Calculated properties

| compound | symmetry | system | experiment | method | remark | result |
|---|---|---|---|---|---|---|
| ZnSnO3 | C2/m | +1.5% uniaxial strain along [001] | - | MACE-MPA-0 (machine-learned potential) | - | volume per atom 12.8 Å³ per atom |
| HfZrSn2O8 | I-4 | - | - | DFT-PBEsol | - | electron effective mass m* 0.42 m_e |
| RuCo2 | P-3m1, no. 164 | - | - | DFT-PBE | - | mass per unit volume 10.06 g/cm^3; average nearest-neighbor distance 2.513 Å; lattice constant a 2.589 Å; lattice parameter c 6.225 Å; mean distance between the cobalt site and the 12 closest atoms 2.563 Å |
| HfMo3N4 | Cmmm | - | - | DFT-PBE | - | volume per atom 10.6 Å³ per atom |
| rutile-type silica | - | - | optical gap = 8.75 eV (single crystal, 290 K, optical absorption threshold) | DFT-PBE | - | theoretical minimum direct band gap 5.221 eV |
| CuAl3 | Pm-3m, no. 221 | - | - | DFT (LDA) | - | density of states N(E) averaged over approximately E_F ± 0.2 eV 0.352 states/eV per atom; mean Fermi velocity ⟨v_F⟩ 12.22 10⁵ m/s; Hill-averaged shear modulus G_H 39.98 GPa; E_VRH 106.5 GPa; elastic stiffness constant C11 185.9 GPa; elastic stiffness constant C12 64.89 GPa |
| Sr2PbSnO6 | I4/m | - | - | DFT (LDA) | - | electron effective mass m* 0.23 m_e |
| Sn2STe3 | P3m1, no. 156 | in the unit cell of Mo2STe3 | - | rev-vdW-DF2 | - | density of states N(E) averaged over approximately E_F ± 0.2 eV 0.647 states/eV per atom |
| Ni4Ag5Sn3 | P3m1, no. 156 | at a pressure of 1.5 GPa | - | vdW-DF2 | - | density of states N(E) averaged over approximately E_F ± 0.4 eV 0.510 states/eV per atom |
| titanium monosilicide | Cmmm, no. 65 | uniaxial strain ∥ [100]: +2% | - | DFT-PBE | - | density of states N(E) averaged over approximately E_F ± 0.2 eV 0.555 states/eV per atom; uniaxial normal stress (compression negative) 1.962 GPa |
| KF | Fm-3m | - | band gap = 10.7 eV (rocksalt) | B3PW91 | - | theoretical E_gap 8.78 eV |
| TiSeTe | - | atomically thin sheet, +2% uniaxial strain along the shortest lattice vector, other dimensions fixed | - | DFT (LDA) | - | theoretical E_gap 0.00 eV |
| HfTaZrN3 | P3m1, no. 156 | - | - | PET-OMat-S (machine-learned potential) | without LO-TO splitting | highest-frequency Γ mode without LO–TO splitting 532 cm⁻¹ |
| PbSi2N4 | Pm, no. 6 | - | - | WC | doubtful | directionally averaged hole effective mass (harmonic mean) 1.875 m_e |
| ThCr2Si2-type KNi2Se2 | I4/mmm | at 1.5 GPa | KNi2Se2 (I4/mmm) at ambient pressure: a = 3.904, c = 13.443 Å (diffraction) | DFT-PBE | - | lattice constant a 3.933 Å; lattice parameter c 12.82 Å; mass per unit volume 5.265 g/cm^3; average nearest-neighbor distance 2.570 Å; shortest bond length from Ni to its first coordination sphere 2.374 Å; longest Ni–neighbour distance in the first coordination sphere 2.374 Å |
| Si5CGe4 | R3m, no. 160 | uniaxial strain ∥ [1-100]: +3% | - | GFN1-xTB (tight binding) | - | density of states N(E) averaged over approximately E_F ± 0.2 eV 0.049 states/eV per atom |
| aluminum monosulfide | - | atomically thin sheet | - | DFT-PBEsol | - | theoretical minimum direct band gap 2.618 eV |
| spinel tricobalt tetrasulfide | - | under biaxial strain of +2.25% in the (001) plane, other dimensions fixed | - | DFT-PBEsol | - | average nearest-neighbor distance 2.163 Å; shortest bond length from Co to its first coordination sphere 2.129 Å; longest Co–neighbour distance in the first coordination sphere 2.259 Å |
| LuMnC2 | Pnma | - | - | DFT-PBE | - | volume per atom 10.3 Å³ per atom |
| VPtSi | F-43m, no. 216 | - | - | PW91 | - | density of states N(E) averaged over approximately E_F ± 0.2 eV 0.761 states/eV per atom; mean Fermi velocity ⟨v_F⟩ 1.690 10⁵ m/s; electron spin polarization in an energy window around E_F 99.47 %; maximum atom-resolved spin moment 1.119 μB |
| Hf5C2N3 | R-3m | +2.4% biaxial strain in the (0001) plane | - | optB88-vdW | - | density of states N(E) averaged over approximately E_F ± 0.2 eV 0.234 states/eV per atom |
| Mo6CoIr | Pm-3, no. 200 | - | - | PW91 | - | magnetic moment per atom 0.21 μ_B/atom |
| V3Sb2Se3 | P-62m, no. 189 | uniaxial strain ∥ [0001]: -1.2% | - | DFT-PBEsol | - | magnetic moment per atom 0.46 μ_B/atom |
| Ba2ZrRuO6 | Fm-3m, no. 225 | - | - | DFT-PBEsol | - | volume per atom 13.5 Å³ per atom |